First-principles data

We ran HSE06 on the (11-20) surface of Sc4PdZnGa2 [R-3m] (11.7 Å film) and found that its density of states within about 0.2 eV of the Fermi level is 0.450 states/eV per atom.
When a (110)-oriented Ba₂O₈Zr₃ surface [C2/m, #12] (slab thickness = 5.7 Å) is calculated with rigid-ion Morse (force field), the surface energy is 1.25 J/m2.
When ordered Hf₀.₂₅Zr₀.₅Ti₁.₂₅N [Pmm2, #25] is calculated with PBEsol+DMFT, the largest lasting moment of a d shell in the paramagnet is 0.110 μB and the largest instantaneous moment of a d shell is 1.554 μB.
We ran TM on neutral Cu on the Pt site in CuGaPt₂ [I4/mmm, #139] (vs. pure elements, 32 atoms/cell) (remark: doubtful: it includes the strain energy of another functional's geometry) and found that its formation energy is 0.75 eV.
We ran MACE-MPA-0+D3(BJ) (machine-learned potential) on ZrSiO4 [I41/amd] and found that its shear modulus (Hill average) is 94.02 GPa, its Young's modulus (Hill average) is 245.3 GPa, its elastic constant C11 is 378.2 GPa, its elastic constant C12 is 68.78 GPa, its elastic constant C13 is 144.4 GPa and its elastic constant C33 is 436.5 GPa. In experiments on it, the shear modulus is 109.3 GPa (single crystal, 295 K, Voigt-Reuss-Hill average of measured adiabatic elastic constants), the Young's modulus is 210 GPa (zircon, ceramic, sintered, 5-15% porosity), the C11 is 423.7 GPa (zircon, single crystal, nonmetamict), the C12 is 70.3 GPa (ultrasonic pulse superposition and phase comparison), the C13 is 149.5 GPa (ultrasonic pulse superposition and phase comparison) and the C33 is 490.8 GPa (single crystal, 295 K, adiabatic).
We ran HISS on a (100)-oriented CuOSeY surface [P4/nmm, #129] (slab thickness = 9.6 Å) and found that its calculated smallest direct gap is 1.982 eV. When bulk CuOSeY (P4/nmm) is measured, the optical gap is 2.58 eV (polycrystal, bulk sample).
We ran r²SCAN on a film with its surfaces parallel to the (100) planes of RuVW (~8 Å thick, outermost Ru replaced by Os) and found that its work function is 4.04 eV.
When O₆Pd₂SeTe [Cm, #8] is calculated with rVV10 (remark: doubtful), the lattice constant c is 6.467 Å.
When BiNbZr₃ [C2/m, #12] is calculated with r²SCAN, the lattice constant a is 11.14 Å, the lattice constant b is 3.696 Å, the lattice constant c is 11.15 Å, the density is 8.355 g/cm³, the mean distance to the nearest neighbour is 2.958 Å and the β of the conventional cell is 94.50 °.
When the (010) surface of Zr3S [Cmcm] (10.0 Å film) is calculated with r2SCAN+SOC, the density of states within about 0.2 eV of the Fermi level is 0.954 states/eV per atom.
We ran rev-vdW-DF2 on In substituting for Al (next to 1 N) in Al8C3N4 [R-3m] (1 in 24) (remark: doubtful: it includes the strain energy of another functional's geometry) and found that its substitution energy is 3.00 eV.
We ran MS1 on a neutral O interstitial in Rh3Zn [I4/mmm] (32-atom cell) and found that its density of states within about 0.4 eV of the Fermi level is 0.758 states/eV per atom.
When a (010)-oriented Al₅Ir₆Zr surface [Cmmm, #65] (slab thickness = 6.3 Å) is calculated with LDA, the density of states within about 0.2 eV of the Fermi level is 0.783 states/eV per atom.
When a 2D sheet of Bi₂Po₂S [R3̄m, #166] (1L) is calculated with HSE06+D3, the calculated smallest direct gap is 1.279 eV and the hole mass (harmonic mean over directions) is 0.289 m_e.
We ran HSE06 on a neutral Au self-interstitial in AuSn₃ [C2, #5] (32-atom supercell, Sn-rich conditions) (remark: doubtful: it includes the strain energy of another functional's geometry) and found that its formation energy is 0.41 eV.
We ran HSE06 on the (101) surface of La3Cu4P4O2 [I4/mmm] (3.9 Å film) and found that its density of states within about 0.2 eV of the Fermi level is 0.162 states/eV per atom.
When Ta2Nb2Cr3 [P3m1] is calculated with HISS, the density of states within about 0.4 eV of the Fermi level is 0.550 states/eV per atom and the energy of mixing from Ta4Cr3 and Nb4Cr3 in the P6/mmm structure is 0.596 meV/atom.
We ran PBEsol+DMFT on Co₃Zn [P4/mmm, #123] and found that its calculated band gap is 0.00 eV.
We ran HSE06 on a (110)-oriented CaO₆Ra₂Se surface [Fm3̄m, #225] (slab thickness = 8.8 Å) and found that its calculated smallest direct gap is 2.973 eV.
When a (010)-oriented ordered AgTe₀.₅S₁.₅ surface [Cc, #9] (slab thickness = 5.7 Å) is calculated with PBEsol, the electron affinity is 3.56 eV.
We ran HSE06 on Br₃FrSn [Pm3̄m, #221] and found that its calculated widest gap near the Fermi level is 0.963 eV and its calculated gap between filled and empty levels is 0.963 eV.
We ran PBEsol on a neutral vacant Nb site (site 2 of 2) in C₂InNb₄Si [P6̄m2, #187] (vs. pure elements, 32 atoms/cell) and found that its formation energy is 3.58 eV.
We ran MACE-MPA-0 (machine-learned potential) on a Cl atom occupying an O lattice site (site 4 of 8) in ordered Mg₀.₃₇₅Cd₀.₂₅Zn₀.₃₇₅O [Cm, #8] (1-in-16 replacement) and found that its substitution energy is 2.61 eV.
We ran LDA on L12 MnPd₃ and found that its magnetic moment is 1.05 μB/atom.
When a neutral Ge vacancy in Ni5Ge2 [Cccm] (28-atom cell, Ni-rich) is calculated with HSE06 (remark: doubtful: it includes the strain energy of another functional's geometry), the formation energy is 2.19 eV.
When a neutral vacant B site in B₂CuO₅Ra [C2, #5] (simulation box of 27 atoms) is calculated with r²SCAN, the net spin moment of the cell is 4 μB and the largest spin moment on one atom is 0.807 μB.
When ordered MoSe₁.₅Te₀.₅ [C2/m, #12] is calculated with OFR2 (remark: doubtful: it includes the strain energy of another functional's geometry), the formation energy is -0.61 eV/atom.
We ran r²SCAN on neutral Nb on the vanadium site in N₄NbTa₂V [Pmm2, #25] (vs. pure elements, 32 atoms/cell) and found that its formation energy is -0.17 eV.
We ran EAM (force field) on ordered Zr₀.₂₅Ti₀.₇₅PtPd₂ [I4/mmm, #139] and found that its transverse speed of sound in a polycrystal is 1.690 km/s and its elastic Debye temperature is 226.6 K.
We ran PET-OMat-S (machine-learned potential) on CaMgS₂ [Cmcm, #63] (remark: doubtful: the cell is unstable against strain in DFT) and found that its bulk modulus is 53 GPa.
When GeIrZn₂ [P6₃/mmc, #194] is calculated with PBEsol, the lowest optical phonon at the zone centre (negative if imaginary) is 59.30 cm⁻¹.
When neutral La on the Ca site in Ca₂LaN₂ [R3̄m, #166] (simulation box of 35 atoms) is calculated with HSE06+D3(BJ), the density of states within about 0.4 eV of the Fermi level is 0.161 states/eV per atom.